Formula	Symmetry	System	Method	Remark	Result	lab value
Nb15MoCo16Ge12Si4	I-43m	-	DFT (r2SCAN)	-	net magnetization 0.00 μB per atom	-
HgAl2S4	I-4	-	hybrid DFT (HSE06)	-	calculated VBM–CBM gap 3.22 eV	-
Ti2Pt2AlSb	I-42d	-	DFT (r2SCAN)	-	net magnetization 0.00 μB per atom	-
AlNb3O6	P6322	-	DFT (r2SCAN)	-	calculated density 6.08 g/cm3; energy relative to competing phases 62 meV per atom; E_coh 6.70 eV/atom	-
Ni23OsSi8	P4/mmm	-	DFT (r2SCAN)	the magnetic order is undecided	net magnetization 0.10 μB per atom	-
In2GaAlP4	I-4	Si_P center	the study of a defect (r2SCAN+rVV10, along one configuration coordinate)	-	Huang-Rhys factor of the defect 3.9; room-temperature linewidth of the acceptor emission band 0.21 eV	-
ScSbO3	Pnma	-	DFT (r2SCAN)	-	net magnetization 0.00 μB per atom	-
CsHf3TiN5	P21/m	-	DFT (r2SCAN)	-	net magnetization 0.00 μB per atom	-
CuReO4	Pnma	-	DFT (r2SCAN)	-	bulk modulus B 34 GPa	CuReO4 (I41cd): bulk modulus = 26 GPa (295 K, synchrotron X-ray diffraction in a diamond anvil cell with helium)
Ba31O30(OH)Br	I4mm	-	DFT (r2SCAN)	-	calculated density 5.83 g/cm3; energy relative to competing phases 30 meV per atom; E_coh 5.12 eV/atom	-
Na4Ga3Ge3O12(OH)	R3c	-	DFT (r2SCAN)	-	modulus of rigidity (G) 19 GPa; Young's modulus of elasticity 52 GPa	-
Mg3ZnO4	Cmmm	-	DFT (r2SCAN)	-	formation energy from the elements -2.62 eV/atom	-
CsKNa2Li12Si4O16(001) slab	I4/m	different surface termination	DFT (r2SCAN)	-	surface energy γ 2.75 J m-2	-
Fe2PN3(001) slab	Cmc21	-	DFT (r2SCAN)	may be polar	surface energy γ 0.85 J m-2	-
Tl2WO6(10-11) slab	P321	-	DFT (r2SCAN)	-	surface energy γ 0.73 J m-2	-
K3HI2	Pnma	-	r2SCAN+rVV10	-	average volume per atom 36.4 Å3/atom	-
Cu3NiTe4	I-42m	-	r2SCAN+rVV10	-	bulk modulus B 69 GPa	-
SrGa2Si2O8	P21/c	-	DFT (r2SCAN)	-	average volume per atom 13.8 Å3/atom	SrGa2Si2O8 (C2/c): volume = 13.97 Å³/atom (diffraction)
InAl2P3	Cmc21	-	hybrid DFT (HSE06)	-	calculated minimum vertical gap between the valence and conduction bands 2.76 eV; calculated fundamental gap including spin–orbit effects 2.51 eV	-
CdZn(NH2)F3	Pmn21	-	hybrid DFT (HSE06)	-	calculated VBM–CBM gap 4.44 eV	-
CsIr4Al3Sb	P4/nmm	-	r2SCAN+rVV10	-	average volume per atom 18.7 Å3/atom	-
ScRuCuTe	F-43m	(111) surface	r2SCAN+rVV10	-	surface energy γ 0.59 J m-2	-
Ba8Cu6I2O15	Fm-3m	-	r2SCAN+U	-	calculated VBM–CBM gap 0.99 eV	-
Nb3Mn2Si3	Cmcm	-	DFT (r2SCAN)	-	mean energy for a set of vacant lattice sites 1.68 eV	-
Bi2Zr9N6	P-62m	He_i center	DFT (r2SCAN)	-	He binding energy (one added atom) -0.83 eV; change in cell volume induced by one extra helium atom 2.8 Å³; total magnetic moment of the cell with one extra He atom relative to the pristine cell -0.18 Bohr magnetons	-
TbY2Ni6B6C3	I4/mmm	-	DFT (r2SCAN)	4f moments left out	net magnetization 0.00 μB per atom	-
Y2VO4(PO4)	I-4m2	-	TASK	-	calculated Eg^dir − Eg (TASK) 0.00 eV	-
Zr4BC	Imma	single copper impurity atom	DFT (r2SCAN)	-	ΔH_sol(Cu) 1.42 eV; dissolution energy of copper at saturation 1.81 eV; relaxation volume of the Cu solute 6.5 Å³; change in heat of solution ΔH_sol on going from the elemental reference to saturation 0.39 eV	-
NiW4S8	P63mc	-	hybrid DFT (HSE06)	-	calculated VBM–CBM gap 0.69 eV	-
BiAs	R3	-	r2SCAN+D4	-	formation energy from the elements 0.04 eV/atom	-
Rb2TiO3	Cmce	-	DD-r2SCANH with spin-orbit coupling	-	DD-r2SCANH minimum direct gap minus fundamental gap 0.02 eV	-
SnIrCl5	P21	-	DFT (r2SCAN)	-	calculated density 3.86 g/cm3; energy relative to competing phases 37 meV per atom; E_coh 3.31 eV/atom	-